When GdB6 (Pm-3m) is calculated with revPBE, the C33 is 448 GPa, the C44 is 49.8 GPa and the C66 is 49.8 GPa. In experiments on it, the C44 is 42 GPa (single crystal, 200 K, ultrasonic).
We ran vdW-DF3-opt2 on Ti2SnC MAX phase (P63/mmc) and found that its B0 is 143 GPa. In the lab, it shows a bulk modulus of 152 GPa (211 MAX phase, hexagonal, powder, 300 K, high-pressure synchrotron XRD in DAC).
When orthorhombic GdFeO3 is calculated with HSEsol (remark: of the electrons alone, at long wavelengths), the index of refraction is 2.28 and the birefringence Δn is 0.0408.
We ran PBE+D3 on BaNd2ZnO5 (I4/mcm) (remark: of the electrons alone, at long wavelengths) and found that its index of refraction is 2.19 and its birefringence Δn is 0.0206.
When Ce3Ga3Ge2O10S3 (P-62c) is calculated with HSEsol, the ΔEf is -2.35 eV atom⁻¹.
When B1 CrN is calculated with revPBE, the B0 is 236 GPa. In the lab, it shows a bulk modulus of 257 GPa (powder, 300 K, synchrotron X-ray diffraction in a large-volume press).
When K2Mg(CO3)2 (R-3m, #166) is calculated with DFT-r2SCAN, the ΔEf is -2.06 eV atom⁻¹.
When ilmenite NaBiO3 (R-3) (on the r2SCAN structure) is calculated with QSGW, the calculated lowest direct bandgap is 4.34 eV.